Nb2CrRu [P4/mmm] by GGA-PBEsol -> wavenumber of the lowest-lying optical phonon at the Brillouin zone centre (negative if imaginary) 128.1 cm^-1
TiPt6Ga [P4/mmm], neutral N interstitial defect, calculated in a cell of 32 atoms by GGA-PBEsol -> electronic density of states near the Fermi level (within about 0.4 eV) 0.503 states/eV per atom
TiNbSb [I4mm], (1 0 0) surface, t_film = 8.8 Å by DFT-LDA -> electronic density of states near the Fermi level (within about 0.2 eV) 0.977 states/eV per atom
TiTaMo2 [Cmcm], (0 0 1) surface, t_film = 4.5 Å by WC (remark: doubtful: it includes the strain energy of another functional's geometry) -> specific surface energy 2.80 J/m^2
Sr2FeMoO6 [I4/m], (100) surface, 5.5 Å film by DFT-LDA -> electronic density of states near the Fermi level (within about 0.2 eV) 0.437 states/eV per atom, spin polarization P close to the Fermi level -99.92 %, maximum local spin moment 3.456 μB
scheelite-type RbO4I, (1 0 0) surface, t_film = 9.0 Å by MACE-MPA-0 (machine-learned potential) -> specific surface energy 0.27 J/m^2
MgTi2Sn [P4/mmm], Pb substituting for Mg, 1 in 8 by r2SCAN meta-GGA -> lattice parameter a 4.186 Å, cell length c 4.293 Å, ⟨dNN⟩ (dopant site, 12-fold coordination) 3.013 Å, per-atom volume change ΔV/V0 0.847 %
Ba2LaCo2TaO8 [P4/mmm] by r²SCAN+rVV10 -> electronic density of states near the Fermi level (within about 0.4 eV) 0.127 states/eV per atom, spin polarization P close to the Fermi level -37.52 %, maximum local spin moment 2.410 μB
Sr2Pd6Ga [C2/m] by GGA-PBEsol -> compression modulus 104 GPa
Co3Si [P63/mmc], Co-site Cr, on 1 of 18 sublattice sites by r2SCAN meta-GGA (remark: doubtful: the cells may be in different spin or electronic states, so their differences needn't come from the stated change) -> electronic density of states near the Fermi level (within about 0.4 eV) 0.909 states/eV per atom
Sc5NiAg4 [P4/mmm], (110) surface, 9.3 Å film by GGA-PBEsol -> calculated band gap 0.00 eV
C15 NbCr2, Cr-site Pb, on 1 of 16 sublattice sites by HSE06 hybrid DFT -> energy of substitution 0.56 eV
Y5PtZn4 [P4/mmm], (101) surface, 13.8 Å film by DFT-LDA (remark: doubtful: it includes the strain energy of another functional's geometry) -> specific surface energy 1.43 J/m^2
Y2Sc4InN7 [R-3m], neutral vacancy on the Y sublattice, 42 atoms per supercell, pure elements as reference by HSE06 hybrid DFT (remark: doubtful: it includes the strain energy of another functional's geometry) -> defect formation energy 9.70 eV
Ni5Cu3 [R-3m], neutral Ni vacancy (site 2 of 3), 32-atom cell, Ni-rich by r2SCAN meta-GGA -> defect formation energy 1.27 eV
Ti2Ta5 [I4/mmm] by SevenNet-l3i5 (machine-learned potential) -> polycrystalline shear modulus in the Voigt-Reuss-Hill approximation 20.14 GPa, E_Hill 57.78 GPa, elastic constant C11 181.8 GPa, elastic constant C12 135.9 GPa, elastic constant C13 127.3 GPa, elastic constant C33 173.5 GPa
NaIrS2 [P-3m1], (10-10) surface, 15.7 Å film by HSE06 hybrid DFT -> calculated lowest direct bandgap 1.210 eV
MgNiIn [Pnma] by DFT-LDA -> electronic density of states near the Fermi level (within about 0.4 eV) 0.484 states/eV per atom
AgCuSnTe3 [P21/m] by PET-OMat-S (machine-learned potential) -> polycrystalline shear modulus in the Voigt-Reuss-Hill approximation 14.65 GPa, E_Hill 38.91 GPa, isotropic Poisson ratio (VRH) 0.328, vL (polycrystal) 2.898 km/s, transverse sound velocity vt of the polycrystalline aggregate 1.465 km/s, Debye temperature from elastic constants 162.4 K
Ca2Mg6Y [P6/mmm] by optPBE-vdW (remark: doubtful: it includes the strain energy of another functional's geometry) -> ΔEf -0.07 eV/atom
WAlO4 [C2/m], Au substituting for W, 1 in 6 by GGA-PBEsol -> calculated largest energy gap near the Fermi level 0.610 eV, calculated electronic gap between occupied and empty levels 0.353 eV
AgBF4 [Cmcm], F-site O (site 1 of 2), on 1 of 24 sublattice sites by r2SCAN meta-GGA -> lattice parameter a 6.947 Å, cell length b 6.334 Å, cell length c 7.071 Å, average distance from the dopant atom to the nearest neighboring atom 1.420 Å, per-atom volume change ΔV/V0 -2.235 %
C11b Ti2Pd, Ti-site Nb, on 1 of 18 sublattice sites by r2SCAN meta-GGA -> electronic density of states near the Fermi level (within about 0.4 eV) 0.718 states/eV per atom
CaBi2O6 [P42/mnm], Mo substituting for Bi, 1 in 8 by GGA-PBEsol -> calculated electronic gap between occupied and empty levels 0.000 eV
FePt2 [P-62m], (10-10) surface, t_film = 12.7 Å by r²SCAN+rVV10 (remark: doubtful: it includes the strain energy of another functional's geometry) -> specific surface energy 2.27 J/m^2
ZnSe [Cmc21] by MACE-MPA-0 (machine-learned potential) -> atomic volume 23.8 A^3/atom; vs measured: ZnSe (F-43m): volume 22.55 Å³/atom (diffraction)
CuAgGa2Se4 [I-4] by HSE06 hybrid DFT -> compression modulus 60 GPa
Mg3La4Zn [P4/mmm], neutral vacancy on the Mg sublattice (8-fold site), calculated in a cell of 32 atoms by r2SCAN meta-GGA -> electronic density of states near the Fermi level (within about 0.4 eV) 1.037 states/eV per atom
MgLa2MoO6 [R-3], neutral vacancy on the La sublattice, 30 atoms per supercell, pure elements as reference by r2SCAN meta-GGA -> defect formation energy 5.14 eV
Ir5RhCo8 [C2] by MACE-MPA-0 (machine-learned potential) -> transverse sound velocity vt of the polycrystalline aggregate 3.010 km/s, Debye temperature from elastic constants 428.4 K
La2PbI2 [P-3m1], sheet, 3-layer by rVV10 -> valence band maximum below the vacuum level 4.45 eV
TiVMo2O6 [R3], Ti-site Hf, on 1 of 4 sublattice sites by r2SCAN meta-GGA (remark: doubtful: the cells may differ in a second way, such as a distortion that only some of them made, so their differences needn't come from the stated change) -> lattice parameter a 5.036 Å, cell length c 14.91 Å, ⟨dNN⟩ (dopant site, 6-fold coordination) 2.099 Å, per-atom volume change ΔV/V0 1.705 %